Calculations on RhTa5 (P4/mmm, tetragonal) with PBEsol yield a volume per atom of 16.9 Å³ per atom.
With MACE-MPA-0 (machine-learned potential), we obtain for CoNi2Pt3 (C2/m, monoclinic) a volume per atom of 13.5 Å³ per atom.
Calculations on barium zincate (P3_121, trigonal) with rigid-ion Morse (force field) yield a volume per atom of 17.1 Å³ per atom. Experimentally, BaZnO2 (P3121) has a volume of 16.84 Å³/atom (diffraction).
Calculations on Al2Mo5Rh (P-4m2, tetragonal) with PET-OMAD-S (machine-learned potential) yield a volume per atom of 14.7 Å³ per atom.